DFT results

r²SCAN gives Ca3YbS4 (space group Pm-3m) a net spin moment of 0.00 Bohr magnetons per atom.
PBEsol gives LiRhH3 (space group Pm-3m) a crystal density of 4.82 g/cc and a density of states at the Fermi level of 0.13 per eV per atom.
r²SCAN predicts that Fe3Ge (space group Fm-3m) has a calculated electronic band gap of 0.00 eV.
r²SCAN gives Tl3BrCl2 (space group P-3m1) a net spin moment of 0.00 Bohr magnetons per atom.
LDA gives copper(III) fluoride (space group R-3c) a volume of 10.8 Å3/atom.
r²SCAN gives LiLa2O2(PO4) (space group P2/c) a net spin moment of 0.00 Bohr magnetons per atom.
a fit to the RPA's screening (on r2SCAN's bands) gives tin selenohypodiphosphate (space group Pc) a screening wavenumber of 1.19 Å⁻¹.
r²SCAN predicts that Yb2OF2 (space group P-3m1) has an elastic shear modulus of 42.3 GPa and a modulus of elasticity of 111 GPa.
HSE06+D3 gives MoTe2 (space group R3m) a calculated minimum direct energy gap of 1.66 eV, a crystal density of 8.43 g/cc and an E_hull (compound itself excluded from the hull) of 8 meV atom⁻¹. Experiment gives MoTe2 (P63/mmc) a smallest direct gap of 1.06 eV (spectroscopic ellipsometry). Experiment gives MoTe2 (hexagonal, P63/mmc) a density of 7.7 g/cm³ (298 K).
r²SCAN gives cubic tantalum nitride a crystal density of 15.24 g/cc, an E_hull (compound itself excluded from the hull) of 397 meV atom⁻¹, an energy of cohesion of 7.33 eV/atom and a density of states at the Fermi level of 0.37 per eV per atom. Measurements on it find a density of 15.6 g/cm³ (δ, fcc). Measurements on TaN (hexagonal, P-62m) find a cohesive energy of 7.8 eV per atom (atomization enthalpy at 298 K, thermochemical cycle).
HSE06 predicts that CuNbOCl4 (space group C2) has a calculated minimum direct energy gap of 1.89 eV.
an optimally tuned hybrid (PBE-based, with a spin-orbit correction) predicts that bismuth orthoborate (space group R-3c) has a calculated difference between the minimum direct gap and the fundamental gap with the optimally tuned hybrid functional of 0.00 eV.
a learned potential, quasi-harmonic to first order, on a structure that the potential relaxed and DFT didn't predicts that MoAl11 (space group P-31m) has a mean linear thermal expansivity at 300 K calculated with a machine-learned force field (MLFF) of 17.2 ×10⁻⁶ K⁻¹, a MLIP-predicted mode-averaged Gruneisen parameter at T = 300 K of 2.07, a (∂P/∂T)_V at 300 K from a machine-learned interatomic potential of 4.89 MPa/K, a MLIP-predicted coefficient of thermal expansion αa at 300 K of 16.1 ×10⁻⁶ K⁻¹, a coefficient of thermal expansion in the b direction at 300 K calculated with a machine learning interatomic potential of 16.1 ×10⁻⁶ K⁻¹ and a MLIP-predicted c-axis CTE at 300 K of 19.3 ×10⁻⁶ K⁻¹.
r2SCAN+rVV10 gives ZrTi2S6 (space group C2/m) (no spin) a volume of 20.5 Å3/atom.
r²SCAN predicts that NaSbTe2 (space group Fd-3m) has a crystal density of 5.26 g/cc, an E_hull (compound itself excluded from the hull) of 8 meV atom⁻¹ and an energy of cohesion of 2.57 eV/atom. When NaSbTe2 (cubic, Fm-3m) is measured, the density is 5.24 g/cm³ (calculated from lattice parameters; quenched, metastable).
r²SCAN predicts that LiP2 (space group C2/m) has an E_form of -0.40 eV/atom.
HSE06 gives KPaO3 (space group Pm-3m) a calculated electronic band gap of 5.03 eV.
r2SCAN+rVV10 predicts that CaY2Te3 (space group P6_3/mmc) has a volume of 29.9 Å3/atom.
r²SCAN gives SrCa2Tl3 (space group P4/mmm) a net spin moment of 0.00 Bohr magnetons per atom.
PBE predicts that HfTiGa2 (space group P4/mmm) has a volume of 17.2 Å3/atom.
PBEsol predicts that LaZn3Ga (space group I4mm) has a crystal density of 7.13 g/cc and a density of states at the Fermi level of 0.39 per eV per atom.
PBEsol gives Co2BeAl (space group Fm-3m) an E_form of -0.43 eV/atom.
a learned potential, harmonic, on a structure that the potential relaxed and DFT didn't gives Cs2AgAuI4 (space group Amm2) a minimum optical mode frequency at Γ from a machine-learning force field (MLFF, imaginary modes negative) of -27 cm^-1, a MLIP highest zone-center phonon frequency without the non-analytical correction of 139 cm^-1, a MLIP-predicted frequency of the softest cell-doubling mode (negative for an unstable mode) of -27 cm^-1, a most negative phonon frequency (MLIP, 0 if no imaginary modes) of -27 cm^-1 and an upper limit of the phonon spectrum predicted by an ML potential of 144 cm^-1.
r²SCAN predicts that Na3CoH6 (space group R-3) has a volume of 9.8 Å3/atom.